Computed values

At the BEEF-vdW level, Ga5NAs4 (R3m, rhombohedral) shows a DOS near EF (about ±0.2 eV) of 0.079 states/eV per atom. According to HSE06, Ba2Ca2AgAu3Bi4 (Cm, monoclinic) (remark: doubtful: it includes the strain energy of another functional's geometry) has a ΔH_mix relative to BaCaAu2Bi2 (P-3m1) and BaCaAg2Bi2 (P-3m1) of 3.002 meV/atom. At the PET-OMat-S (machine-learned potential) level, LuScB2O6 (R-3, rhombohedral) (-1% uniaxial strain along [0001]) (remark: without LO-TO splitting) shows a top zone-centre optical mode of 1200 cm^-1. As measured, unstrained YZnAsO (P4/nmm) has a band gap of 1.9 eV (optical). According to DD-PBE0, YZnAsO (P4/nmm, tetragonal) (on the lattice of LaZnAsO) has a computed minimum direct band gap of 1.606 eV.